Calculated properties

When Au2BaLa2Sb4Zn [No. 122] is calculated with hybrid DFT (HSE06), the calculated smallest direct gap is 0.26 eV.
We ran PBE0 on Ba3Si6O6(CN2)3N4 [P3] and found that its calculated smallest direct gap is 6.40 eV, its calculated E_gap with SO coupling is 6.24 eV, its D_calc is 3.30 g/cc and its energy relative to competing phases is 40 meV per atom.
We ran hybrid DFT (HSE06) on SiBC2 [F-43m] and found that its calculated smallest direct gap is 3.06 eV.
In the lab, WO3 (P21/c) shows a smallest direct gap of 3.5 eV (direct optical gap, photoelectrochemical) and a density of 7.16 g/cm³ (specific gravity). When WO3 [Aea2] is calculated with HSEsol, the calculated smallest direct gap is 3.14 eV, the D_calc is 7.00 g/cc and the energy relative to competing phases is 8 meV per atom.
We ran hybrid DFT (HSE06) on N4P2Pb [No. 40] and found that its calculated smallest direct gap is 3.62 eV.
We ran hybrid DFT (HSE06) on ordered Cd0.5Zn0.5As2 [No. 76] and found that its calculated smallest direct gap is 1.57 eV.
We ran hybrid DFT (HSE06) on AgCs2NbSe4 [No. 70] and found that its calculated smallest direct gap is 2.80 eV and its calculated E_gap with SO coupling is 2.65 eV.
When BaNd2MnSeS4 [C2/m] is calculated with hybrid DFT (HSE06) (remark: 4f levels left out), the calculated smallest direct gap is 1.98 eV.
We ran hybrid DFT (HSE06) on AcN [No. 225] and found that its calculated smallest direct gap is 0.58 eV.
We ran HSE06+D3 on CdGa2SnP4 [I-4] and found that its calculated smallest direct gap is 1.66 eV, its calculated E_gap with SO coupling is 1.63 eV, its D_calc is 4.69 g/cc and its energy relative to competing phases is 19 meV per atom.
We ran hybrid DFT (HSE06) on ordered Cd0.5Zn0.5Sb2 [No. 14] and found that its calculated smallest direct gap is 0.94 eV.
We ran hybrid DFT (HSE06) on O8Tc2Zn [No. 147] and found that its calculated smallest direct gap is 4.51 eV.
We ran hybrid DFT (HSE06) on Hg2O4W [No. 7] and found that its calculated smallest direct gap is 3.28 eV, its calculated E_gap with SO coupling is 2.90 eV, its D_calc is 9.17 g/cc and its energy relative to competing phases is 32 meV per atom.
We ran hybrid DFT (HSE06) on (NO)F·3HF [No. 9] and found that its calculated smallest direct gap is 5.70 eV.
When In4TeSe2 [Pnnm] is calculated with hybrid DFT (HSE06), the calculated smallest direct gap is 0.10 eV.
In experiments on Fe2O5Sr2 (Ima2), the band gap is 2.0 eV (film, optical transmission edge). We ran hybrid DFT (HSE06) on Fe2O5Sr2 [No. 55] and found that its calculated smallest direct gap is 3.81 eV.